DFT results

formula  space group  system  method  remark  result  lab value
HfTiSe4  Pmn21  -  PET-OMat-S (machine-learned potential)  -  volume per atom 25.8 A^3/atom  -
CuLa$_2$LiO$_2$S$_2$  #115  biaxial ε$_∥$ = -1.6%, (100) plane  r2SCAN  -  strain-induced change in total energy 4.630 meV per atom; direction-averaged in-plane stress σ$_{ip}$ (positive for tension) -2.773 GPa  -
MAX-phase Ti$_2$CGe  -  biaxial ε$_∥$ = +1.5%, (10$\bar{1}$0) plane  rev-vdW-DF2  -  calculated band gap E$_g$ 0.00 eV  unstrained Ti2CGe (P63/mmc): band gap = 0 eV (a metal, no gap)
Ga$_7$P$_2$As$_2$Sb$_3$  #119  -  SCAN+rVV10  -  volume per atom 24.2 A^3/atom  -
trigonal Se  P3121  +4.5% biaxial strain in the (0001) plane  LDA  doubtful: it relaxed to a cell whose proportions differ from the given one's by over 8%  strain-induced change in total energy 9.156 meV per atom; direction-averaged in-plane stress σ$_{ip}$ (positive for tension) 1.521 GPa  -
Sn2TeSe4S2  C2  -  DD-r2SCANH  -  calculated band gap E$_g$ 0.96 eV  -
AlIn$_3$As$_2$SbP  #8  -  HSE06  -  ΔH$_f$ -0.34 eV per atom  -
BaLuO6Br  P312  at 3 GPa  r2SCAN+D3(BJ)-ATM  -  lowest optical-branch frequency at the BZ center (negative for an imaginary mode) -46.68 1/cm; direction-averaged optical dielectric constant 3.617; static refractive index n(0) averaged over directions 1.902  -